Simulation summary

With HSE06+D4, we obtain for Bi2Au3K3 (P-6m2) a calculated band gap of 0.00 eV. Calculations on TiSiN2O (Cc) (uniaxially strained by -1% along [001]) with PBE+rVV10L yield a calculated band gap of 2.52 eV. With LAK, we obtain for delafossite-type TaCuN2 (under biaxial strain of +2.4% in the (0001) plane) a volume of 13.3 Å³/atom. Experimentally, unstrained TaCuN2 (R-3m) has a volume of 12.38 Å³/atom (293 K, diffraction). With PBE+D3, we obtain for MgHgZn3S5 (R3m) (remark: doubtful: the cell isn't fully relaxed) a hole mass (harmonic mean over directions) of 0.476 m_e.